Task: estimate the TPSS result for a freestanding sheet of GeCrTe3 (+3.6% in-plane biaxial strain).
Answer: ionization potential 5.37 eV

Q: What does SevenNet-0 (machine-learned potential) give for LaKO2 (P63/mmc) (under 1.5 GPa)?
A: The volume per atom is 21.8 Å³ per atom.
Experiment gives LaKO2 (R-3m) at ambient pressure a volume of 18.49 Å³/atom (diffraction).

Q: What does PBEsol give for GaAlBN3 (P3m1) (under 10 GPa)?
A: The ΔV/V is -4.045 %.

Q: What does PBE give for DyFe6Ga6 (Immm)?
A: The length of lattice vector a is 5.026 Å, the b-axis length is 8.506 Å and the lattice parameter c is 8.654 Å.

Task: estimate the PBE+U result for SrYCo4O7 (C2).
Answer: largest local spin magnetic moment μ_spin 2.770 μB

Task: estimate the PBE result for Ca2CuO2Cl2 (I4/mmm) (+2% biaxial strain in the (001) plane).
Answer: density of states within about 0.2 eV of the Fermi energy 0.136 states/eV per atom

Task: estimate the MACE-MPA-0 (machine-learned potential) result for GeSi3 (R3m) (+2.4% biaxial (0001) strain at constant perpendicular cell length) (remark: without LO-TO splitting).
Answer: maximum zone-center phonon frequency (no LO-TO splitting) 381 cm^-1
Measurements on Si0.75Ge0.25 (diamond-type random alloy, Fd-3m) find a highest zone-centre phonon of 502 cm⁻¹ (film, 300 K, Raman scattering).

Q: What does MACE-MPA-0 (machine-learned potential) give for Sr4As2O (I4/mmm) (remark: without LO-TO splitting)?
A: The maximum zone-center phonon frequency (no LO-TO splitting) is 313 cm^-1.

Task: estimate the PET-OMAD-S (machine-learned potential) result for wurtzite indium arsenide (P63mc) (-1% strain applied along the [1-100] axis).
Answer: lowest Γ-point phonon frequency excluding acoustic modes (imaginary reported as negative) 38.92 cm^-1

Task: estimate the PBE result for Ba2CuCl4I2 (I4/mmm).
Answer: density of states within about 0.2 eV of the Fermi energy 0.237 states/eV per atom, spin polarization P close to the Fermi level -3.55 % and largest local spin magnetic moment μ_spin 0.136 μB

Q: What does rev-vdW-DF2 give for Sc2Ge2Te5 (P-3m1) (+1.5% biaxial strain parallel to (0001))?
A: The strain component in the direction normal to (0001) is -1.086 %.

Task: estimate the PBEsol result for aktashite (Cu6Hg3As4S12) (-3% strain along [0001], no Poisson relaxation).
Answer: reciprocal of the direction-averaged inverse hole effective mass 0.231 mₑ and uniaxial stress (tension positive) -3.373 GPa

Q: What does HSE06 give for bixbyite In2O3 (Ia-3)?
A: The theoretical direct band gap is 2.601 eV.
Experimentally, it has a band gap of 2.7 eV.

Q: What does HSE06@PBE give for sphalerite-type cadmium telluride (-3% strain applied along the [111] axis)?
A: The theoretical bandgap energy is 1.16 eV.
Measurements on unstrained CdTe (cubic, F-43m) find a band gap of 1.45 eV.

Task: estimate the PBEsol result for silver orthoborate (Ag3BO3) (R32) (+2.4% strain applied along the [0001] axis).
Answer: volume per atom 13.0 Å³ per atom
As measured, unstrained Ag3BO3 (R32) has a volume of 13.59 Å³/atom (diffraction).

Q: What does MS2 give for CoW2Ge3Si3 (I4mm) (remark: doubtful: it includes the strain energy of another functional's geometry)?
A: The E_form is -0.04 eV atom⁻¹.

Task: estimate the LDA result for β′-CdAg (at the lattice parameters of MgAg).
Answer: density of states within about 0.2 eV of the Fermi energy 0.238 states/eV per atom

Q: What does r2SCAN give for NbN (I41md) (-2.25% biaxial strain in the (001) plane, other dimensions held)?
A: The lowest Γ-point phonon frequency excluding acoustic modes (imaginary reported as negative) is 231.0 cm^-1.

Q: What does PBEsol give for CoNiSn8 (C222)?
A: The D_calc is 8.146 g/cm³, the nearest-neighbor distance averaged over all atoms is 2.666 Å, the length of lattice vector a is 6.223 Å, the b-axis length is 11.35 Å, the lattice parameter c is 6.160 Å and the average nearest-neighbor distance at the 8-coordinate Ni site is 2.693 Å.

Q: What does PBE give for Y2MgP2Br2 (R3m)?
A: The reciprocal of the direction-averaged inverse hole effective mass is 1.780 mₑ.

Task: estimate the RPBE result for WZ gallium arsenide.
Answer: Voigt–Reuss–Hill shear modulus 36.78 GPa, E_Hill 89.96 GPa, c11 109.3 GPa, c12 34.21 GPa, c13 19.00 GPa and c33 123.6 GPa
When GaAs (F-43m) is measured, the shear modulus is 46.6 GPa and the Young's modulus is 116 GPa.

Q: What does PBEsol give for L1₁-ordered CuPt (at the lattice parameters of NiPt)?
A: The nearest-neighbor distance averaged over all atoms is 2.602 Å and the average nearest-neighbor distance at the 12-coordinate Cu site is 2.640 Å.

Q: What does PBEsol give for Zr3Si3N8 (R3) (+1.2% biaxial strain parallel to (0001))?
A: The reciprocal of the direction-averaged inverse hole effective mass is 1.680 mₑ, the energy relative to the unstrained structure is 2.786 meV/atom and the average of the two in-plane principal stresses (tension taken as positive) is 3.565 GPa.

Q: What does PET-OMat-S (machine-learned potential) give for Ni2HgSi (P4/mmm) (under 16 GPa)?
A: The volume per atom is 12.3 Å³ per atom.